formula & space group & theory & remark & heat of formation [eV per atom] & expt. \\
\hline
Al2NP & R3m & PBE+D3 & - & -0.76 & - \\
D8m Mo$_5$Si$_3$ & - & optB88-vdW & doubtful: it includes the strain energy of another functional's geometry & -0.16 & formation enthalpy -310.2 kJ/mol, or -0.4019 eV/atom (298 K) \\
Fe$_2$PAsSe$_6$ & Cm & MACE-MPA-0 (machine-learned potential) & doubtful: it includes the strain energy of another functional's geometry & -0.15 & - \\
Ba$_2$FeSn$_2$O$_7$ & P-42$_1$m & PBE+U & - & -2.32 & - \\
matlockite-type BaFBr & - & PET-MAD-S 1.6 (machine-learned potential) & - & -3.53 & - \\
C$_3$Si & R3m & GGA-PBE & - & 0.42 & - \\
YGa$_4$N$_5$ & C2/m & r2SCAN+D3(BJ) & - & -0.55 & - \\
TaTiN$_2$ & Imm2 & optB88-vdW & - & -1.70 & - \\
MgSn3O4 & P4mm & MACE-MPA-0 (machine-learned potential) & doubtful: it includes the strain energy of another functional's geometry & -1.66 & - \\
RhCo7 & Fmmm & r²SCAN & doubtful: it includes the strain energy of another functional's geometry & -0.01 & - \\
TiRuWN$_3$ & Pm & DFT-LDA & doubtful: it includes the strain energy of another functional's geometry & -0.79 & - \\
CuSO$_4$ & Pmn2$_1$ & GGA-PBE & doubtful: it includes the strain energy of another functional's geometry & -0.90 & CuSO4 (orthorhombic, Pnma): formation enthalpy -771.4 kJ/mol \\
Cs$_3$MnZn$_2$F$_9$ & P6$_3$/mmc & PBE+U & - & -2.87 & - \\
NaPt$_3$C & P6/mmm & GGA-PBEsol & doubtful: it includes the strain energy of another functional's geometry & 0.07 & - \\
K$_2$Mg$_2$SbBi & P4mm & PBE+D3(BJ) & - & -0.58 & - \\
CuSn3O4 & P4mm & rev-vdW-DF2 & - & -1.21 & - \\
ordered Zr$_{0.75}$Ti$_{0.25}$Se$_2$ & P-43m & MACE-MPA-0 (machine-learned potential) & - & -1.03 & - \\
NbAl$_3$ & I4/mmm & GGA-PBE & doubtful: it includes the strain energy of another functional's geometry & -0.34 & - \\
Cu$_6$InSn & P4/mmm & GGA-PBE & - & 0.04 & - \\
LiNbS$_3$ & R3c & PET-OMAD-S+D3(BJ) (machine-learned potential) & - & -1.05 & - \\
zincblende CdS & F-43m & DFT-LDA & doubtful: it includes the strain energy of another functional's geometry & -0.68 & formation enthalpy -147.6 kJ/mol (powder, 298 K, oxide melt drop solution calorimetry) \\
zincblende SnS & - & r²SCAN & doubtful: it includes the strain energy of another functional's geometry & -0.09 & SnS (herzenbergite, Pnma): formation enthalpy -24 kcal/mol \\
Pb2BiTaO6 & I4/m & GGA-PBE & - & -1.72 & - \\
Cs$_2$RbCl$_3$ & I4/mmm & GGA-PBEsol & - & -2.21 & - \\
HfRuSi & P-62m & PET-OMat-S (machine-learned potential) & - & -0.93 & - \\
WSiC$_2$ & P3m1 & RPBE & doubtful: it includes the strain energy of another functional's geometry & 0.23 & - \\
YSc5GaN7 & Cm & GGA-PBEsol & - & -1.73 & - \\
NbSe2F & P212121 & SevenNet-l3i5 (machine-learned potential) & - & -1.20 & - \\
Ag2HN & R3m & DFT-LDA & doubtful: it includes the strain energy of another functional's geometry & 0.57 & - \\
InB3N3As & P3m1 & PBE+D3(BJ) & doubtful: it includes the strain energy of another functional's geometry & -0.04 & - \\
YPtCu4 & F-43m & DFT-LDA & - & -0.41 & - \\
RhCoAl$_2$ & C2/m & GGA-PBE & not the ground state; doubtful: it includes the strain energy of another functional's geometry & -0.47 & - \\